Computed values

crystal	symmetry	system	method	result	experimental value
Be4MnN4F	I-4	-	r²SCAN+rVV10	density 3.39 g/cm³; energy above competing phases 130 meV/atom; cohesive energy 5.18 eV/atom	-
CsBiP2O7	Cm	-	DD-r²SCANH with spin-orbit coupling	calculated band gap 6.7 eV	-
Heusler Co2NbGa	-	-	r2SCAN	volume 13 Å³ per atom	volume 13.17 Å³/atom (diffraction)
BaTi2O5	C2	-	r2SCAN	formation energy -3.4 eV per atom	-
Ir2TeBr5	P-1	-	r²SCAN+D4	calculated band gap 1.2 eV	-
Cs2LiYSb2	P-4m2	-	HSE06	calculated least direct gap 2.20 eV	-
ordered LiBr0.75Cl0.25	I-42m	-	r²SCANh	magnetic moment 0.0 μB per atom	-
ZnBe3O4	P-43m	-	r²SCANh	volume 8 Å³ per atom	-
alpha-UO2(OH)2	-	-	r²SCAN+rVV10	bulk modulus 66 GPa	-
Na2UTcO6	P21/c	-	r2SCAN	magnetic moment 0.0 μB per atom	-
NaZnSb	P4/nmm	-	r²SCAN+rVV10	volume 24 Å³ per atom	volume 24.61 Å³/atom (diffraction)
ZrCo3Si2	P6/mmm	ion: Cu, by: interstitial	the learned potential PET-MAD (on structures that it relaxed and DFT didn't)	migration barrier for interstitial Cu, by a learned potential 4.12 eV; migration barrier for interstitial Cu in all three directions, by a learned potential 4.12 eV	-
cobalt blue (CoAl2O4)	-	-	r2SCAN	shear modulus 98.6 GPa; Young's modulus 256 GPa	Young's modulus 285 GPa (ceramic, 298 K, extrapolated to zero porosity)
NbCoB2	Pnma	-	r2SCAN	formation energy -0.6 eV per atom	-
Rb2PtTe	Cmcm	-	HSE06	calculated least direct gap 1.41 eV	-
Sm3Ni5Zn	P-3m1	-	PBE	shear modulus 34 GPa; Young's modulus 93 GPa	-